Simulation summary

When MgCo₃O₄ (Amm2) is calculated with PBEsol (remark: not the ground state), the magnetic moment is 1.11 μB/atom. When Ni₂GeSi (P2₁/m) (-1% biaxial strain in the (001) plane) is calculated with LDA, the atomic volume is 11.9 Å^3/atom. When rock-salt ScS (Fm-3m) (+4.5% biaxial strain in the (111) plane) is calculated with r2SCAN, the D(E) averaged from about 0.2 eV below to about 0.2 eV above EF is 0.519 states/eV per atom, the Fermi velocity averaged over the Fermi surface is 7.126 10⁵ m/s, the E_strain is 32.91 meV per atom and the half-trace of the in-plane stress tensor (compression negative) is 6.670 GPa. We ran WC on AlWCP (P3m1) and found that its D(E) averaged from about 0.2 eV below to about 0.2 eV above EF is 0.535 states/eV per atom and its Fermi velocity averaged over the Fermi surface is 5.832 10⁵ m/s. When Sr₂TiSnO₆ (Pmm2) is calculated with PET-OMat-S (machine-learned potential), the atomic volume is 13.2 Å^3/atom. When Ga₂NAs (Cm) (on the lattice of Ga2NP) is calculated with r2SCAN, the D(E) averaged from about 0.4 eV below to about 0.4 eV above EF is 0.033 states/eV per atom. In the lab, CeRuPO (P4/nmm) shows a band gap of 0 eV (ZrCuSiAs type, a metal, no gap). We ran PBE on CeRuPO (P4/nmm) and found that its calculated band gap is 0.00 eV. When GeScSb₃Te₇ (P3m1) is calculated with rev-vdW-DF2, the calculated density is 6.119 g/cm3, the average distance from each atom to its closest neighbor is 2.978 Å, the unit-cell parameter a is 4.255 Å, the c lattice constant is 23.82 Å and the mean bond length between the Sc site and its 6 nearest neighbours is 2.957 Å. We ran PBEsol on Sc₂YGaAs₄ (Pmmm) (at 5 GPa) and found that its atomic volume is 19.7 Å^3/atom. We ran PBE on a sheet of Sb3GaSe4Te2 (remark: doubtful) and found that its ionization potential is 5.09 eV. When Ti4VC2N3 (R3m) is calculated with LDA, the D(E) averaged from about 0.2 eV below to about 0.2 eV above EF is 0.380 states/eV per atom. We ran PBE on Sn₂BiSb₃Te₈ (Cm) (-0.75% biaxial strain in the (100) plane) and found that its calculated minimum direct band gap is 0.219 eV. When BaSr₂Ti₃O₉ (P4/mmm) (+3% uniaxial strain along [110]) is calculated with PBEsol, the unit-cell parameter a is 3.969 Å, the c lattice constant is 11.68 Å, the calculated density is 5.419 g/cm3, the average distance from each atom to its closest neighbor is 2.118 Å, the minimum first-shell coordination distance d_min of Ba is 2.756 Å and the d_max from Ba to its first coordination shell is 2.856 Å. Experimentally, TiCu (P4/nmm) has a formation enthalpy of -19.2 kJ/mol (powder, high-temperature calorimetry). When TiCu (R3̄m) is calculated with PET-OMat-S (machine-learned potential), the ΔEf is 0.09 eV per atom. When a sheet of Mo₂Se₃Te is calculated with PBE, the CBM effective mass is 0.63 m_0. When NaZnAs (P4/nmm) is calculated with r2SCAN, the atomic volume is 20.2 Å^3/atom. We ran HSE06 on CdI2-type manganese(II) iodide (at 6 GPa) (remark: not the ground state) and found that its magnetic moment is 1.67 μB/atom. We ran PET-OMat-S (machine-learned potential) on Ni₃AgCu₂Ge₂ (Pmm2) and found that its G_VRH is 28.49 GPa and its Young's modulus (Voigt–Reuss–Hill average) is 79.73 GPa. We ran PBE on Al₂PAs (C2) and found that its calculated density is 2.998 g/cm3, its average distance from each atom to its closest neighbor is 2.414 Å, its unit-cell parameter a is 5.617 Å, its b-axis length is 16.84 Å, its c lattice constant is 5.616 Å and its angle β between the conventional lattice vectors a and c is 90.00 degrees. When SbBN₂ (P6̄m2) is calculated with HSE06, the calculated band gap is 0.00 eV. When CdAs2 (I4122) (+2% biaxial strain in the (001) plane) is calculated with CHGNet 0.3.0 (machine-learned potential), the softest optical mode frequency at q = 0 (negative if unstable) is 37.42 1/cm. We ran LDA on Ru2Ni2Cu3Al7 (P4mm) (remark: doubtful: it includes the strain energy of another functional's geometry) and found that its ΔEf is -0.47 eV per atom. We ran PET-OMat-S (machine-learned potential) on PtAl₇ (R3̄m) (remark: without LO-TO splitting) and found that its top zone-centre optical mode is 347 1/cm. Experimentally, GaAlO3 (alloy, R-3c) has a band gap of 6.45 eV (film, XPS energy-loss onset). We ran HSE06@PBE on GaAlO₃ (Cm) (-1.5% uniaxial strain along [001]) and found that its calculated band gap is 5.03 eV. We ran SevenNet-0 (machine-learned potential) on TiV2NbO8 (Immm) (+2.25% shear strain between [100] and [001]) and found that its E_strain is 1.168 meV per atom and its shear component of the stress tensor is 1.509 GPa. When Hf5Pt3Si8 (Pm) is calculated with r2SCAN, the ΔEf is -0.64 eV per atom. When Cs₂FeCdC₆N₆ (Fm3̄m) (+1.2% biaxial strain in the (001) plane) is calculated with PBE, the calculated minimum direct band gap is 3.935 eV. When Cu₂ZnZrS₄ (I4̄2m) (-2.25% uniaxial strain along [001]) is calculated with PBEsol, the calculated minimum direct band gap is 1.053 eV. We ran PET-OMat-S+D3(BJ) (machine-learned potential) on TiSi2O6 (C222) (+3% biaxial strain in the (001) plane) and found that its atomic volume is 16.1 Å^3/atom. When C14 ScOs₂ (+0.5% uniaxial strain along [1-100]) is calculated with PBE (remark: doubtful: the k-mesh, or the interpolation on it, may be too coarse), the E_strain is 0.317 meV per atom and the applied uniaxial stress (σ > 0 for tension) is 0.873 GPa. We ran optB88-vdW on PbZnSiS₄ (R3m) (at 1.5 GPa) and found that its atomic volume is 22.5 Å^3/atom. When CuGaCl₄ (C2/m) is calculated with PBE+D3(BJ) (remark: doubtful), the hole effective mass (harmonic mean over directions) is 5.733 m_0.